La2Zn17 (R-3m): theory against experiment

### Volume
| source | value | notes |
|---|---|---|
| DFT (r2SCAN) | 16.28 Å³/atom | calculated |
| DFT-PBE | 16.89 Å³/atom | calculated |
| SevenNet-0 (machine-learned potential) | 16.98 Å³/atom | calculated |
| MACE-MPA-0 (machine-learned potential) | 16.84 Å³/atom | calculated |
| DFT-PBEsol | 15.92 Å³/atom | calculated |
| PET-OMat-S (machine-learned potential) | 16.95 Å³/atom | calculated |
| experiment | 16.89 Å³/atom | diffraction |

### Formation energy
| source | value | notes |
|---|---|---|
| DFT-PBE | -0.266 eV/atom | calculated |
| SevenNet-0 (machine-learned potential) | -0.272 eV/atom | calculated |
| DFT-PBEsol | -0.269 eV/atom | calculated |
| DFT (r2SCAN) | -0.298 eV/atom | calculated |
| PET-OMat-S (machine-learned potential) | -0.267 eV/atom | calculated |
| experiment | -473 kJ/mol, or -0.258 eV per atom | formation enthalpy, give or take 0.036, at 298 K, by solution calorimetry in tin |
| experiment | -473.2 kJ/mol, or -0.2581 eV/atom | formation enthalpy, powder, 298 K, solution calorimetry in liquid tin |

### Lattice constant a
| source | value | notes |
|---|---|---|
| DFT (r2SCAN) | 9.023 Å | calculated |
| DFT-PBE | 9.139 Å | calculated |
| DFT-PBEsol | 8.955 Å | calculated |
| experiment | 9.132 Å | diffraction |

### Lattice constant c
| source | value | notes |
|---|---|---|
| DFT (r2SCAN) | 13.16 Å | calculated |
| DFT-PBE | 13.34 Å | calculated |
| DFT-PBEsol | 13.07 Å | calculated |
| experiment | 13.334 Å | diffraction |